Computed values

DFT-r2SCAN predicts that the lithium thallium manganese bromide Li2TlMnBr6 [P-1] (remark: doubtful: the gap is so narrow that the bands may be crossed or inverted) has a calculated band gap E_g of 0.1 eV.

MACE-MPA-0 (machine-learned potential) predicts that intermetallic Cd4Zr3ScBi4 [I-42m] has a modulus of rigidity (Hill average) of 15.92 GPa, a Young's modulus (Voigt–Reuss–Hill average) of 43.01 GPa, a highest Gamma-point phonon wavenumber of the calculated cell of 175.5 cm^-1, a ΔE_mix vs. P4/nmm CdScBi and P4/nmm CdZrBi of 4.323 meV per atom, a Poisson's ratio (Hill) of 0.351 and a speed of sound (longitudinal, polycrystalline) of 2.825 km/s.

DFT-HSE06 gives a neutral Ti vacancy (VTi) (next to 4 Cu, 2 Mo and 8 Ti) in intermetallic Ti5MoCu2 [I4/mmm] (32 atoms per supercell, pure elements as reference) (remark: doubtful: it includes the strain energy of another functional's geometry) an energy of formation of 1.6 eV.

PET-MAD-S 1.6 (machine-learned potential) predicts that the (100) surface plane of intermetallic Zr2AuAg [I4/mmm] (6.3 Å slab) has a γ_surf of 1.6 J/m2.

DFT-r2SCAN predicts that the (10-11) surface of CoIn [P6/mmm] (10.4 Å film) has an electron work function of 4.0 eV.

DFT-PBEsol predicts that the (100) surface plane of intermetallic Mg2Ru2Sn [P4/mbm] (9.9 Å slab) has a calculated band gap E_g of 0.0 eV.

DFT-r2SCAN gives LiMgRh2Zn2 [P1] a V/N of 14 Å3/atom.

DFT-r2SCAN gives SrRu2O6 [P-31m] a length of lattice vector a of 5.257 Å and a unit cell dimension c of 5.117 Å. As measured, it has a = 5.204, c = 5.234 Å (295 K, X-ray powder diffraction).

r2SCAN+rVV10 predicts that Ni2Ge [P63/mmc] has a density of states N(E) averaged over approximately E_F ± 0.4 eV of 0.557 states/eV per atom.

SCAN+rVV10 gives Nb-site Pt (PtNb) in barium strontium niobium oxide Ba3SrNb2O9 [P-3m1] (1 out of 4) a calculated width of the largest electronic gap close to E_F of 2.795 eV and a calculated occupied-unoccupied gap of 0.000 eV.

SOGGA11 gives Tl5In3Zr2Te8 [P1] (remark: doubtful: it includes the strain energy of another functional's geometry) a ΔE_mix vs. C2/m Tl4ZrTe4 and C2/m In4ZrTe4 of 8.150 meV per atom.

WC predicts that the (11-20) surface plane of Hg3MgSeTe3 [R3m] (11.3 Å slab) has an E_vac − E_VBM of 5.2 eV.

DFT-r2SCAN gives B-site Si (SiB) (4-fold site) in B2NP [Pmn2_1] (1 out of 32) a length of lattice vector a of 2.894 Å, a lattice parameter b of 5.118 Å, a unit cell dimension c of 4.757 Å, a mean dopant–nearest-neighbour distance of 1.730 Å and a relative variation of the volume per atom of 1.754 %.

DFT-r2SCAN predicts that a neutral Au-on-Sn antisite (next to 4 Au, 3 Sb and 3 Sn) in Au2InSn2Sb [R3m] (24-atom cell) has a density of states N(E) averaged over approximately E_F ± 0.4 eV of 0.358 states/eV per atom.

DFT-PBEsol gives HfPd3Al2 [P-3m1] a formation energy per atom of -0.8 eV/atom.

RS-DDH gives Ge substituting for Ga (site 2 of 2) in MnGa2Se4 [I-4] (25% Ge) (remark: doubtful: the moment doesn't fit the electron count, so bands are partly filled on this k-mesh) a calculated width of the largest electronic gap close to E_F of 0.460 eV, a calculated occupied-unoccupied gap of 0.000 eV, a net μ_spin per cell of 9.5 μ_B and a highest spin moment of any atom of 4.407 μ_B. Experimentally, undoped MnGa2Se4 (I-4) has a band gap of 2.5 eV (single crystal, 298 K, optical absorption edge).

DFT-PBEsol gives a neutral Fe vacancy (VFe) in iron nickel tin oxide FeNiSnO4 [Imma] (28 atoms per supercell, pure elements as reference) an energy of formation of 0.1 eV.

DFT-PBEsol gives intermetallic Zr3PdZn2 [P4/mmm] an elastic tensor component C33 of 153.9 GPa, an elastic tensor component C44 of 50.92 GPa and a Poisson's ratio (Hill) of 0.382.

DFT-PBEsol predicts that HgP2 [P43212] has a V/N of 23 Å3/atom.

DFT-PBEsol predicts that the (10-10) surface plane of cesium gold oxide Cs3AuO [P6_3/mmc] (6.7 Å slab) has an E_vac − E_CBM of 1.6 eV.

MACE-MPA-0 (machine-learned potential) predicts that the copper palladium oxide Cu2Pd3O8 [Imm2] has a formation energy per atom of -0.4 eV/atom.

DFT-HSE06 predicts that Ag2Cs3Cl3I2 [I4/mmm] has a V/N of 42 Å3/atom.

r2SCAN+D3(BJ) gives a nanosheet of zirconium selenide ZrSe3 [P2_1/m] (N = 2 layers) an E_vac − E_CBM of 4.9 eV.

DFT-r2SCAN predicts that Al-site Si (SiAl) in yttrium aluminum nitride Y3AlN [Pm-3m] (1 out of 8) has a length of lattice vector a of 4.758 Å, a mean dopant–neighbour distance over the 12 closest atoms of 3.348 Å and a relative variation of the volume per atom of -0.676 %.